Task: estimate the HLE16 result for CaSnSe2 (P4/mmm).
Answer: mean electron mass 0.14 m_e

Task: estimate the DFT (PBEsol) result for rock-salt gallium(III) nitride (Fm-3m, cubic) (ε_[001] = +1%, uniaxial).
Answer: volume 9 Å³/atom
Experiment gives unstrained GaN (P63mc) a volume of 11.52 Å³/atom (diffraction).

Q: What does HISS give for GaAl2Zn6V3 (C2/m, monoclinic) (at 4 GPa)?
A: The computed band gap is 0.0 eV.

Task: estimate the r2SCAN meta-GGA result for Ir4TiHf3 (Imm2, orthorhombic).
Answer: lowest optical phonon at the zone centre (negative if imaginary) 55.63 cm⁻¹

Q: What does SCAN+rVV10 give for SnW2S3Se3 (Cm, monoclinic) (remark: doubtful: it includes the strain energy of another functional's geometry)?
A: The energy of formation is -0.4 eV/atom.

Task: estimate the HSE06+BSE result for lanthanum yttrium oxide (P21/m, monoclinic) (in the unit cell of LaScO3) (remark: doubtful).
Answer: binding energy of the lowest direct exciton 0.633 eV and refractive index at 589 nm with excitons 2.042

Q: What does DFT (PBEsol) give for FeGeN2 (P63/mmc, hexagonal)?
A: The computed band gap is 0.0 eV.

Q: What does r2SCAN meta-GGA give for Al3Pt2 (P-3m1, trigonal)?
A: The bulk modulus is 171 GPa.

Task: estimate the BEEF-vdW result for ScZn2 (P6/mmm).
Answer: energy of formation -0.4 eV/atom

Task: estimate the r2SCAN meta-GGA result for wolframite nickel(II) tungstate (under biaxial strain of +1% in the (001) plane) (remark: not the ground state; without LO-TO splitting).
Answer: top optical phonon 869 cm-1
In the lab, unstrained NiWO4 (wolframite, monoclinic P2/c) shows a highest zone-centre phonon of 890 cm⁻¹ (powder, Raman spectroscopy).

Q: What does DFT (PBEsol) give for NiSbO2 (C2221, orthorhombic) (under uniaxial strain of +3% in the [100] direction, other dimensions fixed)?
A: The lowest optical phonon at the zone centre (negative if imaginary) is 47.89 cm⁻¹.

Q: What does DFT (PBEsol) give for Cd4S2TeSe (I-4m2, tetragonal)?
A: The energy of formation is -0.4 eV/atom.

Task: estimate the HSE06 hybrid DFT result for Th3P4-type zirconium(IV) nitride (under biaxial strain of +1% in the (001) plane).
Answer: computed band gap 1.5 eV
As measured, unstrained Zr3N4 (cubic Th3P4 type, I-43d) has a band gap of 1.6 eV (direct; spectroscopy combined with theory, soft X-ray spectroscopy).

Q: What does DFT-LDA give for Cu3AsSe4 (P-43m, cubic) (at 1.5 GPa) (remark: without LO-TO splitting)?
A: The top optical phonon is 240 cm-1.

Task: estimate the r2SCAN meta-GGA result for body-centered tetragonal indium.
Answer: volume 26 Å³/atom
As measured, it has a volume of 26.14 Å³/atom (diffraction).

Q: What does PET-MAD-S 1.6 (machine-learned potential) give for Rb3BAs2 (C2/c, monoclinic) (at 1.5 GPa)?
A: The lowest optical phonon at the zone centre (negative if imaginary) is 48.83 cm⁻¹.

Task: estimate the MACE-MPA-0 (machine-learned potential) result for Al2Pt3PdZr2 (P3m1, trigonal).
Answer: bulk modulus 174 GPa

Q: What does optB88-vdW give for TeO3 (R-3c) (-4.5% biaxial strain in the (11-20) plane, other dimensions held)?
A: The computed smallest direct gap is 0.929 eV.

Task: estimate the AM05 result for Cd4SnS4Te (R3m).
Answer: energy of formation -0.4 eV/atom

Q: What does DFT (PBEsol) give for V2ZrN3 (P4/mmm, tetragonal)?
A: The density of states within about 0.4 eV of the Fermi level is 0.790 states/eV per atom, the spin polarisation near the Fermi level is 1.28 %, the shear modulus (Hill average) is 150.4 GPa, the Young's modulus (Hill average) is 381.0 GPa, the elastic constant C11 is 471.0 GPa and the elastic constant C12 is 227.1 GPa.

Task: estimate the mBEEF result for AlCuNiZr (F-43m, cubic).
Answer: density of states within about 0.2 eV of the Fermi level 0.422 states/eV per atom and mean Fermi velocity 4.034 10⁵ m/s

Q: What does PET-OMat-S+D3(BJ) (machine-learned potential) give for HfSeS (P2/m, monoclinic)?
A: The mean lattice thermal conductivity at 300 K is 6.890 W/(m K) and the mean lattice thermal conductivity at 300 K with a single isotope of each element is 6.942 W/(m K).

Task: estimate the DFT (PBEsol) result for Ga4Zr3LuLa2 (C222, orthorhombic).
Answer: density 7.143 g/cm³, mean distance to the nearest neighbour 2.798 Å, lattice constant a 6.130 Å, lattice constant b 12.45 Å, lattice constant c 6.124 Å and mean distance from Lu to its 8 nearest neighbours 2.982 Å

Task: estimate the r2SCAN+SOC result for Rh3Nb (Pm-3m, cubic) (-3% (111) biaxial strain, out-of-plane dimension fixed).
Answer: computed band gap 0.0 eV

Q: What does DFT (PBEsol) give for Ga3Sc5N8 (Pmmm, orthorhombic)?
A: The hole mass (harmonic mean over directions) is 0.310 m_e, the shear modulus (Hill average) is 138.7 GPa, the Young's modulus (Hill average) is 340.4 GPa, the Poisson's ratio (Hill average) is 0.227 and the longitudinal speed of sound in a polycrystal is 8.574 km/s.

Task: estimate the DFT (PBEsol) result for Zn2IrMg (P4/mmm, tetragonal).
Answer: resistivity times mean free path, ρλ (mean over directions) 8.403 10⁻¹⁶ Ω m², resistivity times mean free path, ρλ (in the basal plane) 8.646 10⁻¹⁶ Ω m², resistivity times mean free path, ρλ (along c) 7.956 10⁻¹⁶ Ω m², Poisson's ratio (Hill average) 0.318, longitudinal speed of sound in a polycrystal 4.551 km/s and transverse speed of sound in a polycrystal 2.350 km/s

Task: estimate the DFT (PBEsol) result for InZnGe (P4/nmm, tetragonal) (remark: doubtful: the k-mesh, or the interpolation on it, may be too coarse).
Answer: lattice constant a 4.072 Å and lattice constant c 7.200 Å

Q: What does DFT (PBEsol) give for NaAgC2N2 (R-3m)?
A: The lattice constant a is 3.622 Å, the lattice constant c is 27.20 Å, the density is 2.948 g/cm³, the mean distance to the nearest neighbour is 1.529 Å and the mean distance from Na to its 6 nearest neighbours is 2.493 Å.

Task: estimate the DFT (PBEsol) result for Zr2Hf2GeSi (C2, monoclinic).
Answer: energy of formation -0.8 eV/atom

Task: estimate the r2SCAN meta-GGA result for LiNaTeO4 (I-4, tetragonal) (ε_[110] = +0.8%, uniaxial).
Answer: lowest optical phonon at the zone centre (negative if imaginary) 143.0 cm⁻¹

Task: estimate the DFT (PBEsol) result for In2RhIr (Fm-3m, cubic).
Answer: density of states within about 0.2 eV of the Fermi level 0.578 states/eV per atom, mean Fermi velocity 3.964 10⁵ m/s, Drude plasma energy (mean over directions) 4.831 eV and resistivity times mean free path, ρλ (mean over directions) 13.62 10⁻¹⁶ Ω m²

Q: What does DFT (PBEsol) give for BiLaO3 (R-3, rhombohedral)?
A: The volume is 17 Å³/atom.